First-principles data

[rVV10] TeP2O6F2 (#147), +1% biaxial strain in the (0001) plane, other dimensions held: E_strain = 0.580 meV atom⁻¹, average in-plane stress (tensile positive) = 0.625 GPa
[SOGGA11] ZnHg3PbTe5 (#160): me* = 0.15 m₀
[SevenNet-l3i5 (machine-learned potential)] HgZn3S3Te (R3m): formation energy from the elements = -0.52 eV atom⁻¹
[DFT-PBEsol] PdNiCaSi2 (#119): volume = 16.0 Å³/atom
[LDA+U] delafossite CuYO2 (#166), +2.4% biaxial strain in the (0001) plane: calculated minimum direct band gap = 3.267 eV
[DFT-PBEsol] Ti2Cu3 (C2/m): volume = 13.4 Å³/atom [measured: Ti2Cu3 (I4/mmm): volume = 13.77 Å³/atom (diffraction)]
[r2SCAN+SOC] Pb4Ge3Sn (R3m): mean density of states in a window of roughly ±0.2 eV centred on EF = 0.160 states/eV per atom
[hybrid DFT (HSE06)] Al5Ga2As4Sb3 (#160): me* = 0.10 m₀
[SevenNet-l3i5 (machine-learned potential)] YAcRb2Te4 (#10): incompressibility = 22 GPa
[r2SCAN+D3(BJ)] P3Cl (#36) (remark: doubtful): formation energy from the elements = 0.06 eV atom⁻¹
[DFT (r2SCAN)] Ti2VAl2 (Amm2): a-axis length = 2.676 Å, unit-cell parameter b = 4.342 Å, lattice parameter c = 13.24 Å, mass per unit volume = 4.332 g/cm^3, mean nearest-neighbour distance = 2.605 Å
[optB88-vdW] WAu4 (R-3m): formation energy from the elements = 0.18 eV atom⁻¹
[hybrid DFT (HSE06)] Ga2CuLiO4 (#187): me* = 0.38 m₀
[DFT-PBEsol] Lu2AgAsSe2 (#119): calculated energy band gap = 1.15 eV
[B1WC] Ca2CdSeO6 (R-3): calculated energy band gap = 3.14 eV
[AM05] AlRh (#99): calculated energy band gap = 0.00 eV
[r2SCAN-L] SnAg4 (#87) (remark: doubtful: it includes the strain energy of another functional's geometry): formation energy from the elements = 0.03 eV atom⁻¹
[PET-OMat-S+D3(BJ) (machine-learned potential)] Ga4BP5 (I-4m2): isotropic shear modulus μ (Hill approximation) = 58.73 GPa, Hill Young's modulus EH = 146.0 GPa, C11 = 181.2 GPa, C12 = 35.26 GPa, C13 = 63.54 GPa, C33 = 164.3 GPa
[DFT-PBEsol] GeTiO4 (#65): isotropic shear modulus μ (Hill approximation) = 121.7 GPa, Hill Young's modulus EH = 309.7 GPa, Poisson's ratio (Voigt–Reuss–Hill average) = 0.272, polycrystalline longitudinal sound velocity = 8.696 km/s, transverse acoustic velocity vT in polycrystalline form = 4.865 km/s
[Stillinger-Weber (force field)] Hg2Cd3S5 (#160), -3% uniaxial strain along [0001] (remark: without LO-TO splitting): top zone-centre optical mode = 382 cm^-1
[DFT (LDA)] TiRu2Ta (#225): formation energy from the elements = -0.53 eV atom⁻¹
[DFT (r2SCAN)] NbV2Au3 (P4/mmm), on the lattice of NbV2Rh3: mean density of states in a window of roughly ±0.2 eV centred on EF = 0.826 states/eV per atom, direction-averaged Drude plasma frequency = 5.840 eV, free-carrier plasma energy in the ab plane = 6.432 eV, c-axis Drude plasma frequency = 4.424 eV, orientationally averaged ρλ figure of merit = 7.809 10⁻¹⁶ Ω m², ρ0λ within the basal plane = 6.228 10⁻¹⁶ Ω m²
[r2SCAN-L] CoSn2 (Fm-3m): volume = 19.6 Å³/atom [measured: CoSn2 (I4/mcm): volume = 18.42 Å³/atom (diffraction)]
[N12] Li2BaSrAs2 (P-3m1): volume = 24.6 Å³/atom